Calculated properties

Compound; Space group; System; Functional; Remark; Result; experiment
NiZn intermetallic; -; (110)-oriented film, t ≈ 12 Å, outermost Zn atoms replaced with Mn; DFT (LDA); -; net spin moment 0.74 μB/atom; -
Ti2AlGaO6; R3; -; vdW-DF2; -; "electronic DOS in a window of about ±0.4 eV centered on the Fermi energy 0.527 states/eV per atom; spin polarization near the Fermi level 97.05 %; maximum local spin moment 0.881 Bohr magnetons"; -
Mg3Tm intermetallic; Pm-3m; (111) face, 5.4 Å thick film; DFT (PBEsol); -; surface energy σ 0.74 J m-2; -
indium gallium sulfide (InGaS3); Cm; (010) face, 7.7 Å thick film; HSE06@PBE; -; EA 4.13 eV; -
HfZr3O8; I-42m; neutral Hf-on-Zr antisite (site 2 of 2), 24-atom cell; DFT (PBEsol); -; "average nearest-neighbor outward relaxation at the defect site 0.007 Å; maximum host-atom displacement Δr_max 0.023 Å"; -
delta′-Ti2N; -; C_N defect, 10% C doping; DFT (PBEsol); -; electronic DOS in a window of about ±0.4 eV centered on the Fermi energy 0.478 states/eV per atom; -
Fe4Te7S; R3; -; DFT (LDA); -; electronic DOS in a window of about ±0.4 eV centered on the Fermi energy 0.454 states/eV per atom; -
MoFePtNi intermetallic; P4mm; (110) face, 7.6 Å thick film; DFT (PBE); -; surface energy σ 2.26 J m-2; -
Hg2Al3InSe8; C2; -; DFT (PBEsol); -; "directional harmonic mean hole mass ⟨1/mh*⟩⁻¹ 0.297 m_0; ΔH_mix relative to HgIn2Se4 (I-4) and HgAl2Se4 (I-4) 1.417 meV/atom"; -
ordered CrI2.5Cl0.5; -; freestanding sheet; MACE-MPA-0 (machine-learned potential); doubtful: the cell and its end members may not have kept one structure; E_mix (reference: CrCl3 and CrI3 sheets of the same type) 12.66 meV/atom; -
fcc Th; -; -; PET-OMat-S (machine-learned potential); -; cell volume per atom 31.8 Å³/atom; volume 32.86 Å³/atom (diffraction)
titanium chromium silicide (TiCr2Si6); C222; -; MACE-MPA-0 (machine-learned potential); -; formation energy per atom -0.39 eV/atom; -
hafnium titanium tin sulfide (HfTiSn2S8); P1; Bi_Sn defect (site 2 of 2), 1 in every 4 substituted; TPSS; doubtful: it includes the strain energy of another functional's geometry; substitutional energy 0.89 eV; -
ordered Sn0.5Ge0.5O2(100) slab; Pmn21; 4.6 Å thick film; DFT (PBE); doubtful: it includes the strain energy of another functional's geometry; surface energy σ 1.56 J m-2; -
FePdSi2; P21; (001) surface, 14.0 Å film; RPBE; doubtful; WF 4.49 eV; -
Pt2Al3 intermetallic; P-3m1; (10-10) face, 10.9 Å thick film; r2SCAN+D3(BJ)-ATM; -; electronic DOS in a window of about ±0.2 eV centered on the Fermi energy 0.256 states/eV per atom; -
tantalum niobium carbide (TaNb2C3); I4/mmm; (001) face, 6.7 Å thick film; DFT (r2SCAN); -; electronic DOS in a window of about ±0.2 eV centered on the Fermi energy 0.348 states/eV per atom; -
1T-TaSe2; P-3m1; at a (0001) biaxial strain of -3%; DFT (LDA); -; electronic DOS in a window of about ±0.4 eV centered on the Fermi energy 0.435 states/eV per atom; -
FeCo intermetallic; R-3m; -; DFT (PBE); -; maximum local spin moment 2.750 Bohr magnetons; FeCo (Pm-3m): ordered moment 2.8 μB (for Fe, ordered alloy, approximate, neutron diffraction and magnetization)
calcium magnesium silicide (CaMgSi); -; (11-20)-oriented film, ~9 Å thick, indexed on the ordered crystal's axes, outermost Mg replaced by Sc; DFT (PBE); -; WF 3.45 eV; -
WMoS4; P-6m2; -; PBE+D3(BJ); -; cell volume per atom 17.4 Å³/atom; -
lithium niobate-type TiFeO3; -; Vac_Ti^0 defect, supercell of 40 atoms; DFT (PBE); doubtful; "total magnetic moment per cell 0.427 Bohr magnetons; maximum local spin moment 3.631 Bohr magnetons"; -
NiFe; R-3m; (11-20) surface, 3.7 Å film; DFT (PBEsol); -; "average nearest-neighbor distance ⟨dNN⟩ 2.359 Å; extent of the slab's atomic coordinates along the surface normal 2.350 Å; shortest interatomic distance 2.290 Å"; -
B4N2AsP; P1; -; GFN1-xTB (tight binding); -; bulk modulus B0 184 GPa; -
niobium bismuth antimonide (Nb6BiSb); Pm-3; Vac_Bi^0 defect, 32-atom supercell, elemental reference states; DFT (PBE); -; E_f 3.89 eV; -
Ge5Si; Cm; neutral Ge vacancy (next to 3 Ge and 1 Si), 30-atom cell, Si-rich; DFT (PBE); -; E_f 2.71 eV; -
Co4NiSi10; R-3m; Sn substituting for Si (site 5 of 5), 3.33% Sn; DFT (LDA); -; electronic DOS in a window of about ±0.4 eV centered on the Fermi energy 0.269 states/eV per atom; -
In3Al6CN8; P1; two widely spaced dopants; PBE+D3(BJ); doubtful: it includes the strain energy of another functional's geometry; pair association energy (negative favors association) 0.004 eV; -
ordered Ga0.5Al0.5N; P3m1; -; vdW-DF; -; calculated smallest valence-to-conduction band gap at the same k-point 3.141 eV; -
Hg3STe2; P3m1; (11-20) surface, 4.5 Å film; DFT (PBEsol); -; E_vac − E_VBM 5.17 eV; -
ordered ZnS0.5Se0.5(010) slab; Pmc21; 13.4 Å thick film; PBE0@PBE; doubtful: differences from other cells or methods may come from unequal k-meshes, smearings or other settings; calculated energy band gap 3.53 eV; -
scandium ruthenium carbide (ScRu3C); Pm-3m; Hf_Sc defect, 12.5% Hf doping; DFT (PBE); -; "lattice parameter a 4.076 Å; mean distance between the dopant and its 12 nearest neighbours 2.862 Å; atomic volume change ΔΩ/Ω0 -0.007 %"; -